First-principles data

With PBEsol, we obtain for MgTi2Ir3 intermetallic (P4/mmm) an elastic tensor component C33 of 215.5 GPa, an elastic tensor component C44 of 102.4 GPa, a Poisson's ratio (Voigt–Reuss–Hill average) of 0.286, an isotropic aggregate VP of 4.821 km s⁻¹, a shear sound speed (polycrystalline) of 2.638 km s⁻¹ and a Debye temperature from elastic constants of 356.8 K. With PBEsol, we obtain for ordered Ta1.25Nb0.75Pt (I4mm) a K0 of 228 GPa. Calculations on Cs2Sn2Cl5I (Amm2) with PBEsol yield a V/N of 35.8 Å³/atom. Calculations on ordered Hf0.5Zr0.5Re2 (F-43m) with PBEsol yield a ΔEf of -0.32 eV/atom. With LAK, we obtain for B2 CoGa (+1% strain applied along the [001] axis) an energy relative to the unstrained structure of 0.480 meV/atom and a uniaxial stress (+ tensile, − compressive) of 0.855 GPa. With HSE06, we obtain for Ag2InGaSeTe3 (P1) a longest Ga bond length in the first coordination shell of 2.643 Å. Calculations on the niobium ruthenium silicide NbRu5Si4 (P4/mmm) with PET-OMat-S (machine-learned potential) (remark: without LO-TO splitting) yield a maximum zone-center phonon frequency (no LO-TO splitting) of 444 cm-1. Calculations on the indium silver selenide InAgSe2 (P2/m) with PET-OMat-S (machine-learned potential) yield a V/N of 25.9 Å³/atom. Experimentally, InAgSe2 (I-42d) has a volume of 27.00 Å³/atom (diffraction). With PBEsol, we obtain for LaScPt2Zn (I-4m2) (+1.5% biaxial strain in the (001) plane) a softest optical mode frequency at q = 0 (negative if unstable) of 70.12 cm-1. Calculations on the magnesium copper phosphide MgCu4P2 (P4_2/mnm) (-0.8% biaxial strain parallel to (001)) with HSE06 yield a V/N of 13.8 Å³/atom. Calculations on ZrSnSSe3 (P3m1) (at 1 GPa) with PET-MAD-S 1.6+D3(BJ) (machine-learned potential) yield a V/N of 24.5 Å³/atom. With WC, we obtain for Mn2InSn intermetallic (P4/mmm) (remark: not the ground state) a near-Fermi-level density of states (DOS, window half-width ≈ 0.2 eV) of 0.721 states/eV per atom, an average Fermi velocity of 3.210 10⁵ m/s, a spin polarisation of the electronic states near the Fermi level of -4.72 % and a maximum site-projected spin moment of 2.856 μ_B. Calculations on Ca2MnTeO6 (Fm-3m) with HSE06 (remark: not the ground state; without LO-TO splitting) yield a maximum zone-center phonon frequency (no LO-TO splitting) of 812 cm-1. With r2SCAN, we obtain for NbPdZn2 intermetallic (P4/mmm) a bulk resistivity at room temperature of 14.2 micro-ohm cm. Calculations on Pb3Se2Te (C2/c) with r2SCAN yield a V/N of 31.3 Å³/atom. With r2SCAN, we obtain for the strontium lutetium silver selenide SrLuAgSe3 (Cmcm) a V/N of 25.2 Å³/atom. Calculations on CaMgLaAg (P4mm) with PET-OMat-S (machine-learned potential) yield a polycrystalline shear modulus in the Voigt-Reuss-Hill approximation of 16.17 GPa, a modulus of elasticity (Hill average) of 41.78 GPa, an elastic tensor component C11 of 46.73 GPa, an elastic tensor component C12 of 31.21 GPa, an elastic tensor component C13 of 24.97 GPa and an elastic tensor component C33 of 45.87 GPa. With HSE06, we obtain for the gallium selenide Ga2Se3 (Imm2) (using the Ga2S3 cell parameters) a calculated band gap Eg of 1.86 eV. In the lab, unstrained Ga2Se3 (β, Cc) shows a band gap of 2.04 eV (77 K, indirect, electroabsorption). Calculations on Ca2N2Cl (C2/c) with PET-OMAD-S (machine-learned potential) yield a polycrystalline shear modulus in the Voigt-Reuss-Hill approximation of 24.65 GPa, a modulus of elasticity (Hill average) of 63.80 GPa, a Poisson's ratio (Voigt–Reuss–Hill average) of 0.294, an isotropic aggregate VP of 5.405 km s⁻¹, a shear sound speed (polycrystalline) of 2.919 km s⁻¹ and a Debye temperature from elastic constants of 381.1 K. Calculations on In4GaP3Sb2 (Imm2) with HISS yield a calculated band gap Eg of 0.72 eV. With PBEsol, we obtain for Ta5Fe intermetallic (P4/mmm) a near-Fermi-level density of states (DOS, window half-width ≈ 0.2 eV) of 0.821 states/eV per atom, a spin polarisation of the electronic states near the Fermi level of 5.33 % and a maximum site-projected spin moment of 0.816 μ_B. Calculations on Cd3Zn2STe4 (Imm2) with r2SCAN yield an effective mass of electrons of 0.11 m_e. With r²SCANh, we obtain for Ca6Se3O2 (C2/m) (+1% biaxial strain parallel to (001), zero out-of-plane strain) a calculated band gap Eg of 0.78 eV. Calculations on ordered HgSe0.4Te0.6 (R3m) (-0.75% strain applied along the [1-100] axis) with r2SCAN yield a V/N of 33.0 Å³/atom.